Simulation summary

| Crystal | Symmetry | System | Theory | Remark | Result | lab value |
|---|---|---|---|---|---|---|
| Hf4CrFeAl6 | P-3m1 | double counting: fixed, bands: pbesol, kelvin: 600 | PBEsol+DMFT at 600 K with a fixed double counting | - | magnetic ions' share of the states at the poorer edge of the gap by DMFT, taken as 0 if there is no gap or a wide band sets it 0.00 % | - |
| Cs2NaBi | Cmcm | - | DFT (r2SCAN) | - | volume 50.8 Å³/atom | - |
| YWN3 | Cmme | - | DFT (r2SCAN) | - | volume 20.5 Å³/atom | - |
| HfTi2Cr3Ge3 | Amm2 | double counting: fixed, bands: pbesol, kelvin: 600 | PBEsol+DMFT at 600 K with a fixed double counting, paramagnetic | - | paramagnet's gap by DMFT 0.0 eV; mass enhancement by DMFT 3.06; electronic heat capacity coefficient γ by DMFT, per formula unit 139.5 mJ/(mol K²); lasting local moment by DMFT 1.85 μB; instantaneous local moment by DMFT 2.7 μB | - |
| Co2Ni4B | P21/c | - | DFT (r2SCAN) | the magnetic order is undecided | largest atomic moment 2.03 μB; magnetisation 0.78 T; size of the spin polarisation at Fermi level 40 % | - |
| RbHg2O2 | P-1 | - | DFT (r2SCAN) | - | volume 22.7 Å³/atom | - |
| BaO (baria) | F-43m | - | r²SCANh | - | calculated band gap 3.37 eV | BaO (Fm-3m): band gap 3.95 eV |
| Ag2RhHfO5 | P63mc | - | DFT (r2SCAN) | - | volume 12.2 Å³/atom | - |
| Li2CaF4 | I422 | - | r²SCAN+rVV10 | - | density 2.85 g/cm³; energy above competing phases 160 meV/atom; cohesive energy 4.79 eV/atom | - |
| BaAcZrNbON4 | P4mm | - | DFT (r2SCAN) | - | net magnetic moment 0.00 μB/atom | - |
| CaCu | P21/m | NSP calculation | DFT (r2SCAN) | - | volume 24.6 Å³/atom | - |
| Tl2Se2O7 | P1 | (010) surface | DFT (r2SCAN) | - | surface energy 0.14 J/m2 | - |
| SrLa2Re4O12 | Pm | - | hybrid DFT (HSE06) | - | formation energy -2.17 eV/atom | - |
| NaCdOF | P4/mmm | - | r²SCAN+rVV10 | - | net magnetic moment 0.00 μB/atom | - |
| Bi2Te3 (dibismuth tritelluride) | R-3m | - | DFT (PBEsol) | - | density 7.90 g/cm³; energy above competing phases -53 meV/atom | density 7.7 g/cm³ (tetradymite) |
| Ti10RhSb5 | I422 | - | DFT (r2SCAN) | - | volume 18.1 Å³/atom | - |
| YSn2TaN4 | P1 | - | r²SCAN+rVV10 | - | calculated band gap 0.00 eV | - |
| Au2TiSi | P4/nmm | - | DFT (r2SCAN) | - | volume 16.7 Å³/atom | - |
| AgMo(PO4)F2 | P212121 | - | r²SCAN+rVV10 | - | density 4.94 g/cm³; energy above competing phases 72 meV/atom; cohesive energy 4.96 eV/atom | - |
| K2MgH4 | I4/mmm | - | hybrid DFT (HSE06) | - | calculated least direct gap 4.92 eV | - |
| HgSe2S4 | C2 | - | hybrid DFT (HSE06) | - | calculated least direct gap 2.62 eV; calculated band gap with spin-orbit coupling 2.26 eV | - |
| WGe2 (tungsten digermanide) | Pnma | (103) surface | DFT (r2SCAN) | - | work function 4.60 eV | - |
| GaV2O4 | C2/c | - | a test of r²SCAN+U's magnetic order (no splitting calculated) | not an altermagnet | mean altermagnetic splitting in HSE06 0.000 eV | - |
| ThGaSi | P-6m2 | - | DFT (r2SCAN) | - | calculated band gap 0.00 eV | - |